First-principles data

- rock-salt PbSe (Fm-3m): DFT (LDA) shear modulus (Hill average) 31.63 GPa, Young's modulus (Hill average) 80.46 GPa, elastic constant C11 149.4 GPa, elastic constant C12 13.50 GPa, elastic constant C44 17.88 GPa, highest zone-centre vibration of the computed cell 98.08 cm⁻¹ [lab value: shear modulus = 26.2 GPa (isotropic average of measured elastic constants), Young's modulus = 65.2 GPa (rock salt, ultrasonic sound velocity), C11 = 124 GPa (cubic), C12 = 19 GPa (300 K), C44 = 16.42 GPa (rock salt, 195.8 K)]
- cubic NiSi2 (Fm-3m), -2.25% axial strain along [001] at fixed cross-section: PET-OMat-S (machine-learned potential) energy relative to the unstrained cell 3.752 meV/atom, uniaxial stress, positive in tension -4.042 GPa
- Rb2SiF6 (Fm-3m), on the lattice of K2SiF6: DFT-PBE (remark: doubtful) hole mass (harmonic mean over directions) 7.241 m_e
- NbRu2Al (P4/mmm): PET-OMAD-S (machine-learned potential) (remark: without LO-TO splitting) highest zone-center phonon 377 cm-1
- α-Ti: DFT-PBEsol density of states within about 0.2 eV of the Fermi level 1.065 states/eV per atom, mean Fermi velocity 2.757 10⁵ m/s, shear modulus (Hill average) 44.88 GPa, Young's modulus (Hill average) 119.6 GPa, elastic constant C11 178.4 GPa, elastic constant C12 92.98 GPa [lab value: shear modulus = 44.8 GPa (polycrystal, 298 K), Young's modulus = 116 GPa (hcp, 293 K), C11 = 162 GPa (hcp alpha, single crystal, ultrasonic), C12 = 90 GPa (α (hcp), single crystal, 298 K)]
- cubic ScAg2Mg (Fm-3m): PET-OMAD-S (machine-learned potential) bulk modulus 76 GPa
- cubic VO (Pm-3m), using the NbO cell parameters: DFT (LDA) calculated band gap 0.00 eV
- Al3BAs4 (P-43m): revTPSS energy of mixing from AlAs and BAs in the F-43m structure 135.1 meV/atom
- cubic Li2S, pressurized to 15 GPa: PET-OMAD-S (machine-learned potential) volume 11.9 Å³/atom [lab value: Li2S (Fm-3m) at ambient pressure: volume = 15.62 Å³/atom (diffraction)]
- 3C-SiC, +3% biaxial strain parallel to (110): DFT-PBEsol electron effective mass 0.29 m_e [lab value: unstrained SiC (zincblende, F-43m): electron mass = 0.31 m_e]
- tetragonal SnSi3 (P-4m2), +1.5% biaxial strain parallel to (001): DFT-PBE volume 24.3 Å³/atom
- alpha-Zr, pressurized to 2 GPa: DFT-PBEsol density of states within about 0.2 eV of the Fermi level 1.015 states/eV per atom, mean Fermi velocity 3.410 10⁵ m/s, Drude plasma energy (mean over directions) 4.271 eV, Drude plasma energy (in the basal plane) 4.082 eV, Drude plasma energy (along c) 4.626 eV, resistivity times mean free path, ρλ (mean over directions) 11.94 10⁻¹⁶ Ω m²
- cubic CsO4Cl: DFT-r2SCAN calculated band gap 6.32 eV
- hexagonal NbGa2 (P6/mmm): MS2 density of states within about 0.2 eV of the Fermi level 0.518 states/eV per atom, mean Fermi velocity 4.531 10⁵ m/s
- CoCuIn2 (Fm-3m): DFT-PBEsol volume 15.3 Å³/atom
- trigonal Al2BAs3 (P3m1): PET-MAD-S 1.6 (machine-learned potential) mean lattice thermal conductivity at 300 K 47.94 W/(m K), lattice thermal conductivity across the c axis at 300 K 49.10 W/(m K), lattice thermal conductivity along the c axis at 300 K 45.61 W/(m K), mean lattice thermal conductivity at 300 K with a single isotope of each element 48.19 W/(m K)